Simulation summary

Calculations on Cl2F3Na5 (R-3m) (under an applied pressure of 3 GPa) with r2SCAN yield a unit cell dimension a of 3.474 angstrom, a unit cell dimension c of 42.12 angstrom, a density of 2.749 g cm⁻³ and a ⟨dNN⟩ of 2.397 angstrom.

Calculations on Ni3Sn4 (C2/m) (+1.5% equibiaxial strain in (001)) with PBE yield an average volume per atom of 19 A^3/atom. Experiment gives unstrained Ni3Sn4 (C2/m) a volume of 17.86 Å³/atom (diffraction).

With non-SCC DFTB (tight binding), we obtain for O2Si (C222_1) (-2% equibiaxial strain in (001)) an average volume per atom of 13 A^3/atom. When unstrained O2Si (C2221) is measured, the volume is 15.08 Å³/atom (diffraction).

With rev-vdW-DF2, we obtain for NbSe2Te2W (P3m1) an electronic DOS in a window of about ±0.2 eV centered on the Fermi energy of 0.570 states/eV per atom.

Calculations on AgCuInNi (Pmmm) with SevenNet-0 (machine-learned potential) yield an incompressibility of 117 GPa.

With PET-OMat-S (machine-learned potential), we obtain for zinc-blende CSn (F-43m) an average volume per atom of 16 A^3/atom.

With PBE0, we obtain for Ga4S2SeTe (P3m1) (-3% equibiaxial strain in (0001)) a computed lowest direct band-gap energy E_dir of 1.704 eV.

Calculations on GeSSeSn (Pm) (+3% equibiaxial strain in (001)) with r2SCAN+rVV10 (remark: doubtful) yield a directional harmonic mean hole mass ⟨1/mh*⟩⁻¹ of 0.471 m0.

Calculations on a 2D form of InS3Sb (cell parameters taken from InSbSe3) with MACE-MPA-0 (machine-learned potential) (remark: without LO-TO splitting) yield a highest-frequency Γ mode without LO–TO splitting of 291 cm^-1.

Calculations on Cl6PbPt (R-3m) with PBE (remark: doubtful) yield a directional harmonic mean hole mass ⟨1/mh*⟩⁻¹ of 4.667 m0.

Calculations on zinc-blende AsGa (-3% equibiaxial strain in (001)) with AM05 yield a computed lowest direct band-gap energy E_dir of 0.184 eV. When unstrained AsGa (zincblende, F-43m) is measured, the band gap is 1.42 eV (300 K, spectroscopic ellipsometry).

Calculations on CdK4P2 (R-3m) with HSEsol yield a computed Eg of 1.5 eV.

With r2SCAN+D3(BJ)-ATM, we obtain for NbO6Ti2 (P-3m1) a spin polarisation in the vicinity of the Fermi level of 99.61 % and a max. atomic spin moment ms of 0.278 Bohr magnetons.

Calculations on dhcp Pd with PBE yield an electronic DOS in a window of about ±0.2 eV centered on the Fermi energy of 2.298 states/eV per atom, an average Fermi velocity of 2.211 10⁵ m/s, a G_VRH of 40.64 GPa, an isotropic Young's modulus in the Voigt–Reuss–Hill (VRH) scheme of 113.0 GPa, a second-order elastic constant C11 of 228.5 GPa and a second-order elastic constant C12 of 158.0 GPa. Experimentally, Pd (Fm-3m) has a shear modulus of 44.1 GPa (polycrystal, 293 K). Experimentally, Pd (fcc, Fm-3m) has a Young's modulus of 123 GPa.

Calculations on Ga3AlP3As (Cm) (+1.5% uniaxial strain along [010]) with PBEsol yield a directional harmonic mean hole mass ⟨1/mh*⟩⁻¹ of 0.197 m0, a ΔE vs. the undeformed cell of 1.720 meV/atom and a uniaxial normal stress (compression negative) of 1.869 GPa.

Calculations on Fe3Pt2Re3 (Amm2) with PBEsol yield an electronic DOS in a window of about ±0.2 eV centered on the Fermi energy of 0.807 states/eV per atom, a spin polarisation in the vicinity of the Fermi level of 46.55 % and a max. atomic spin moment ms of 1.716 Bohr magnetons.